Calculated properties

According to r2SCAN, Nb substituting for Ti in pyrochlore La2Ti2O7 (Fd-3m) (1 in 8) has a maximum site-projected spin moment of 0.266 μB.
At the PBEsol level, Cr2O3 (R-3c) shows a maximum site-projected spin moment of 2.131 μB. In experiments on Cr2O3 (R-3c), the ordered moment is 2.48 μB (for Cr, spherical neutron polarimetry).
According to RPBE, the P_S defect (next to 2 Mg and 2 Zn) in ordered Mg0.25Zn0.75S (Pmm2) (under +3% of biaxial strain in the (001) plane, 12.5% P) has a maximum site-projected spin moment of 0.529 μB.
According to WC, MnHgO3 (Pm-3m) has a maximum site-projected spin moment of 2.480 μB.
According to PBEsol, a freestanding sheet of Bi2MnTe4 (under +0.8% of biaxial strain in its plane) has a maximum site-projected spin moment of 4.058 μB.
At the PBE level, CuCrS2 (R3m) shows a maximum site-projected spin moment of 2.970 μB. In the lab, it shows an ordered moment of 2.37 μB (for Cr, by neutron diffraction).
According to r2SCAN, FeBiO2S (P4mm) has a maximum site-projected spin moment of 3.684 μB.
At the LDA level, H4FeMnO4 (P2/m) (remark: not the ground state) shows a maximum site-projected spin moment of 4.159 μB.
At the PBEsol level, PaBr4 (I41/amd) shows a maximum site-projected spin moment of 0.922 μB.
At the r2SCAN level, the In_Ge defect (4-fold site) in ordered Sn1.5Ge1.5N4 (R-3m) (1 in 6) shows a maximum site-projected spin moment of 0.116 μB.
At the WC level, a neutral Cd vacancy (next to 3 As, 3 Cd and 1 P) in MgCd2PAs (P3m1) (30-atom cell) shows a maximum site-projected spin moment of 0.002 μB.
At the r2SCAN level, the neutral V_Ti defect (site 1 of 2) in Ti2ZrHfO8 (Cmm2) (24-atom cell) shows a maximum site-projected spin moment of 0.402 μB.
According to PBE, the neutral V_Sb defect in ordered AlSb0.25As0.75 (P-43m) (32-atom cell) has a maximum site-projected spin moment of 0.039 μB.
According to PBEsol, the neutral V_Sn defect (site 2 of 3) in Sn3GeSi2N8 (Pm) (28-atom cell) (remark: doubtful) has a maximum site-projected spin moment of 0.540 μB.
According to PBEsol, the (0001) surface of ilmenite NiTiO3 (R-3) (18.1 Å film) has a maximum site-projected spin moment of 1.466 μB.
According to r²SCAN+rVV10, MoVTa2O6 (R3) has a maximum site-projected spin moment of 2.175 μB.
At the r²SCAN+rVV10 level, the neutral Cd_i defect in Cd3S2Se (P3m1) (24-atom cell) shows a maximum site-projected spin moment of 0.000 μB.
At the PBE level, the F_O defect (site 2 of 4) in NbTaLu2O8 (P2) (1 in 16) (remark: doubtful) shows a maximum site-projected spin moment of 0.327 μB.
According to HSE06, WMoTi2C2N2 (Pm) has a maximum site-projected spin moment of 0.798 μB.
At the r2SCAN level, a (1 0 0) slab of VTiO4 (Pmn21) (7.3 Å film) shows a maximum site-projected spin moment of 0.623 μB.
According to r2SCAN, weberite-type AlNiNa2F7 has a maximum site-projected spin moment of 1.723 μB. In experiments on AlNiNa2F7 (phase not stated), the ordered moment is 1.1 μB (for Ni, 4.2 K, neutron diffraction).
According to PBE, a (1 1 0) slab of NbCrO4 (I41md) (9.4 Å film) has a maximum site-projected spin moment of 2.283 μB.
At the PBE level, corundum-type V2O3 shows a maximum site-projected spin moment of 1.063 μB. Experiment gives it an ordered moment of 1.2 μB (for V).
At the LDA level, MnPS3 (C2/m) shows a maximum site-projected spin moment of 4.275 μB. In experiments on it, the ordered moment is 4.43 μB (monoclinic layered, antiferromagnetic, for Mn, neutron powder diffraction).
At the PBEsol level, a (0 0 1) slab of Cr2VO6 (P42/mnm) (12.8 Å film) shows a maximum site-projected spin moment of 2.176 μB.
At the HSE06 level, a (11-20) slab of NiAs-type CrTe (10.1 Å film) shows a maximum site-projected spin moment of 3.923 μB.
According to vdW-DF-cx, Ta4K8Sb4O23N (P4mm) has a maximum site-projected spin moment of 0.450 μB.
According to PBE, a (1 1 0) slab of FeTlCs2F6 (Fm-3m) (9.9 Å film) has a maximum site-projected spin moment of 3.865 μB.
At the PW91 level, Eu4Se3S (Pm-3m) shows a maximum site-projected spin moment of 6.755 μB.
At the HSE06 level, a sheet of CdCl2-type CoCl2 (R-3m) (3 layers) shows a maximum site-projected spin moment of 2.639 μB.
At the r2SCAN level, the Ti_In defect in chalcopyrite InCuSe2 (I-42d) (10% Ti) shows a maximum site-projected spin moment of 0.779 μB.
According to r2SCAN, Ir2MnTiBr12 (C2) has a maximum site-projected spin moment of 4.339 μB.